Calculated properties

PBEsol+SOC predicts that hexagonal close-packed osmium has a calculated E_gap of 0.00 eV. In experiments on it, the band gap is 0 eV (a metal, no gap).
r2SCAN meta-GGA predicts that ordered AlAs0.5Sb0.5 [P-4m2] (at 2 gigapascals) has a calculated E_gap of 1.10 eV.
DFT (PBEsol) predicts that ScYN2 [R3m] has a calculated E_gap of 2.14 eV.
r2SCAN meta-GGA predicts that CoNiSn2 [P4/mmm] has a calculated E_gap of 0.00 eV.
GW (G₀W₀@PBE) gives cubic diamond (carbon) (under biaxial strain of +1.6% in the (001) plane, other dimensions fixed) a calculated E_gap of 4.99 eV. As measured, unstrained C (diamond, Fd-3m) has a band gap of 5.48 eV (0 K).
r2SCAN meta-GGA predicts that rock-salt zirconium(III) nitride (uniaxial strain ∥ [110]: +1.5%, transverse dimensions constant) has a calculated E_gap of 0.00 eV. As measured, unstrained ZrN (NaCl type, Fm-3m) has a band gap of 0 eV (a metal, no gap).
RPBE predicts that BaAlGa [P-6m2] has a calculated E_gap of 0.00 eV.
HSE06@PBE gives rock-salt RbI [Fm-3m] a calculated E_gap of 4.84 eV. When it is measured, the band gap is 6.0 eV (rocksalt, 80 K, direct, Γ15(3/2)-Γ1 interband threshold, optical absorption).